DFT results

compound & space group & system & measured & functional & remark & result \\
\hline
gaseous Ta(vinyl)F4 & - & name: tetrafluoro(vinyl)tantalum & - & binary-encounter-Bethe (BEB) theory on Hartree-Fock orbitals with an ωB97M-V threshold & not checked against measurements; Hartree-Fock's electronic state may differ from DFT's & total electron-impact ionization cross section at 100 eV 11.1 Å²; total electron-impact ionization cross section at 200 eV 9.87 Å²; total electron-impact ionization cross section at 500 eV 6.38 Å²; total electron-impact ionization cross section at 1000 eV 4.03 Å² \\
c-indium(III) oxide & - & substitutional magnesium impurity at the indium site, charge 0, spin 1/2, on the In site with 6 O at a mean 2.19 Å, about C2 symmetry, nucleus: Mg with 6 O at 2.09 to 2.17 Å, part of the defect, 2.09 Å from the atom with the most spin & - & HSE06 & a lower, rearranged state exists; the sign means little, as η is near 1 & quadrupole coupling eQVzz/h of ²⁵Mg 4.04 MHz; field-gradient asymmetry η 0.94 \\
amorphous InGaZnO_x (In/Ga/Zn molar ratio 5/1/3) & - & O atom (bonded to 3 In; 3.80 Å from the defect) at an O vacancy (charge 0; the missing O was bonded to 3 In; nearest metals In at 2.0 Å, Zn at 2.2 Å, In at 2.4 Å, In at 2.5 Å and In at 2.9 Å) & - & LAK on r2SCAN geometries & such values missed their lab check; a learned potential made the glass; the structure isn't a minimum in HSE06; it may ionize in a larger cell & quadrupole coupling C_Q of ¹⁷O 6.09 MHz \\
solid Co(tBu-amd)2 & - & molecular crystal, space group Aea2, 2 formula units per primitive cell & - & rev-vdW-DF2 & this method missed its lab check on differences between like compounds; this functional's sublimation energies depend on the pseudopotentials & static sublimation energy (no vibrations) 127.8 kJ/mol; sublimation enthalpy at 298 K 121.9 kJ/mol; energy to separate the crystal into unrelaxed molecules 136.9 kJ/mol; energy change of a free molecule on relaxing from its shape in the crystal -9.2 kJ/mol \\
bare InAs(001)-c(4×4) (β structure) & - & reaction 2 As (top layer) → As2(g) + a dimer vacancy (desorption of a group V dimer) at the two atoms of one dimer (bare As and bare As), dimer in the middle position of its block, in-plane cell area 1.48 nm² & - & r2SCAN+rVV10 & not checked against measurements; for the first to leave a perfect terrace; no saddle was found & activation barrier 3.68 eV \\
Ru (ruthenium metal) & P6$_{3}$/mmc, No. 194 & step edge parallel to [1-210] (vicinal tilt toward (10-10)) between (10-11) terraces, one-layer step derived from non-reconstructed vicinal (40-43), 18.2 Å terraces capped by a narrowly spaced plane pair, second most energetically favorable edge termination at the PBEsol level, its lowest-coordination site being Ru with 6 nearest neighbors, mean value for Ru atoms having 8 neighbors inside a 3.15 Å radius & - & PBEsol & - & outward displacement from the bulk site (normal to the vicinal surface) -0.11 Å; mean change in its bond lengths from the bulk -1.6 %; centre of its occupied d states (relative to the Fermi level) -2.63 eV \\
an isolated pair of neutral Ne and Te atoms & - & lowest electronic state found, relative to the separate atoms & - & scalar-relativistic MP2 & not checked against measurements & interaction energy (0.2 Å apart) 9395.0 eV; interaction energy (0.25 Å apart) 5786.4 eV; interaction energy (0.3 Å apart) 3828.8 eV; interaction energy (0.35 Å apart) 2671.6 eV; interaction energy (0.4 Å apart) 1910.4 eV; interaction energy (0.45 Å apart) 1380.8 eV \\
wurtzite cadmium selenide & - & oxygen interstitial, each chemical potential set to the energy per atom of the pure element & - & r2SCAN+rVV10 with HSE06 band edges & a lower state may be missing; not checked against measurements & formation energy with Fermi level in mid gap 0.12 eV; most stable charge with Fermi level in mid gap 0.00 e \\
amorphous InGaZnO4 (cooled at 3 K/ps) & - & Ga atom (with a share of the trapped electrons; neighbours O at 1.88 and 1.88 Å; nearest metal Zn at 2.49 Å; 1.68 Å from the defect) at an O vacancy (charge 0; the missing O was bonded to 1 In, 1 Ga and 2 Zn; nearest metals Ga at 1.7 Å, Zn at 1.7 Å, In at 2.6 Å, Zn at 2.8 Å and Ga at 3.7 Å) & - & r2SCAN ΔSCF & not checked against measurements; a learned potential made the glass & core-level Ga 2p binding-energy shift (relative to its element's mean in the defect-free film) 0.03 eV \\
CaPtGa & Pnma & axes b < a < c & a = 7.184, b = 4.429, c = 7.595 Å (diffraction, on the paper's own axes) & r2SCAN & - & lattice constant a 7.116 Å; lattice constant b 4.409 Å; lattice constant c 7.575 Å \\
transition state of the gas-phase reaction Hf(N(CH3)2)3Cp + Si(OH)(NH2)3 → Hf(OSi(NH2)3)(N(CH3)2)3 + CpH & - & singlet path; second reactant: a molecular model of a silanol on nitride; surface modeled: silicon nitride & - & ωB97X-D3(BJ) & another of the model's groups binds in the highest saddle, which may lie too low & H-C distance (forming bond) 1.41 Å; H-C Mayer bond order (forming bond) 0.49 \\
rutile TiO2 & - & (001) film strained 50% of the way to the lattice of SnO2, space group I-4 & - & PBEsol & not checked against measurements & lowest zone-center optical phonon (24-atom cell, no LO-TO splitting) 25 cm-1; highest zone-center optical phonon (24-atom cell, no LO-TO splitting) 773 cm-1 \\
gaseous WMe5 & - & - & - & PBE0-D3(BJ) & - & dipole moment 1.57 D; HOMO energy -5.06 eV; theoretical HOMO-LUMO gap 3.84 eV; zero-point energy 463.4 kJ/mol; standard entropy at 298 K 453 J/(mol K); harmonic wavenumber of the strongest infrared band 3082 cm-1 \\
H interstitial near SiO$_{2}$ on polar-face 4H-SiC & - & 1.6 Å into the amorphous SiO2 from interface 1, the Si face, (0001), of 4H-SiC against SiO2, bonded to 1 O at charge +1, bonded to 1 Si at charge -1 & - & HSE06 & one site in one model; its depth differs with its charge; this method missed its lab check; includes rebonding & mass-weighted displacement ΔQ between the charge states (+1/-1) 6.0 amu^½ Å \\
electron-impact ion-pair formation from gas-phase GeH$_{2}$FCl giving GeHFCl⁺ and H⁻ & - & - & - & B2GP-PLYP-D3(BJ)//ωB97X-D3(BJ) & not checked against measurements & thermochemical threshold energy at 0 K 11.40 eV \\
SnF$_{4}$(001) slab & - & reaction Sn* + 4 F* + H2(g) → Sn vacancy + SnHF3(g) + HF(g) at a top Sn atom (originally bonded to 6 F), surface unit cell of 1.65 nm² & - & r2SCAN+rVV10 & this method missed its lab check on which materials etch & overall reaction energy per atom removed 4.70 eV \\
amorphous Ga-Zn oxide (Ga:Zn = 1:1) & - & O atom (neighbours Ga at 1.83 Å (which has 4 O), Zn at 1.88 Å (3 O), Zn at 2.02 Å (4 O); 2.81 Å from the defect) at an O vacancy (charge +1; the missing O was bonded to 2 Ga and 1 Zn; nearest metals Zn at 1.5 Å, Ga at 1.8 Å, Ga at 3.0 Å, Ga at 3.1 Å and Ga at 3.3 Å) & - & LAK on r2SCAN geometries & a learned potential made the glass; this form is never the stable one in HSE06 & net s spin on the atom (in its PAW sphere) 0.010 electrons; net p spin on the atom (in its PAW sphere) 0.094 electrons \\
bare W(110) & - & reaction Hf(OiPr)4 → Hf(OiPr)3* + OiPr* (Hf(OiPr)4 = tetraisopropoxohafnium) at a full inhibitor layer of acetylacetone (enol) (bound by Hacac → C5H7O2* + ½ H2; 2.7 per nm²), 1.48 nm² cell, gas at 10 Pa & - & transition-state theory on optB88-vdW//r2SCAN+rVV10 & not checked against measurements; an unconfirmed saddle; the product can fall back, so it assumes a further step that takes 1 s; with estimated vibrations & log10 of the net rate per site in s⁻¹, ignoring competing reactions (150 °C) -28.1; log10 of the net rate per site in s⁻¹, ignoring competing reactions (250 °C) -26.2; log10 of the net rate per site in s⁻¹, ignoring competing reactions (350 °C) -25.0 \\
gas-phase reaction Cu(P(CH3)3)(acac) → Cu(P(CH3)3) + acac & - & acac: acetylacetonate & - & rev-vdW-DF2//PBE0-D3(BJ) & not checked against measurements & reaction enthalpy at 298 K 408.0 kJ/mol \\
free pair of neutral magnesium and manganese atoms & - & lowest electronic state found, interaction energy divided by the bare nuclear Coulomb repulsion & - & scalar-relativistic r2SCAN & not checked against measurements & screening function (0.45 Å apart) 0.0878; screening function (0.5 Å apart) 0.0714; screening function (0.6 Å apart) 0.0497; screening function (0.7 Å apart) 0.0366; screening function (0.8 Å apart) 0.0273; screening function (0.9 Å apart) 0.0199 \\
interstitial N in the subsurface of Si-terminated tetragonal MoSi$_{2}$(112) & - & 1.2 nitrogen atoms per nm², in the most stable of the sites lying up to 2.15 Å under the surface & - & rev-vdW-DF2 & - & vibrational frequency of N in the fixed host (lowest of three modes) 371 cm⁻¹; vibrational frequency of N in the fixed host (middle of three modes) 408 cm⁻¹; vibrational frequency of N in the fixed host (highest of three modes) 808 cm⁻¹ \\
gaseous ZrF2Cl⁻ & - & singlet, anion of: chlorodifluorozirconium & - & ωB97X-D3(BJ) & - & harmonic wavenumber (mode 1 of 6 in ascending order) 94 cm-1; harmonic wavenumber (mode 2 of 6 in ascending order) 96 cm-1; harmonic wavenumber (mode 3 of 6 in ascending order) 136 cm-1; harmonic wavenumber (mode 4 of 6 in ascending order) 341 cm-1; harmonic wavenumber (mode 5 of 6 in ascending order) 581 cm-1; harmonic wavenumber (mode 6 of 6 in ascending order) 599 cm-1 \\
gas-phase elimination of an atomic oxygen anion from AsOCl$_{3}$⁻ to leave AsCl$_{3}$ & - & - & - & ωB97M-V//ωB97X-D3(BJ) & not checked against measurements & dissociation energy at 0 K 4.22 eV \\
free pair of neutral calcium and scandium atoms & - & lowest electronic state found, head-on collision, vs. center-of-mass energy & - & scalar-relativistic PBE0 & not checked against measurements & distance of closest approach (at 1 eV) 2.340 Å; distance of closest approach (at 3 eV) 1.921 Å; distance of closest approach (at 10 eV) 1.569 Å; distance of closest approach (at 30 eV) 1.276 Å; distance of closest approach (at 100 eV) 0.958 Å; distance of closest approach (at 300 eV) 0.718 Å \\